| formula | space group | functional | mean atomic volume [Å3/atom] | measured |
|---|---|---|---|---|
| rhombohedral AsP3 | R3m, #160 | HSEsol | 26.9 | - |
| hexagonal BaAg2 | P6/mmm, #191 | r2SCAN meta-GGA | 29.7 | BaAg2 (Imma): volume 28.16 Å³/atom (diffraction) |
| monoclinic Mg2TeO5 | C2/c, #15 | r2SCAN meta-GGA | 11.1 | - |
| tetragonal EuAu2Al2 | I4/mmm, #139 | DFT (PBE) | 21.2 | - |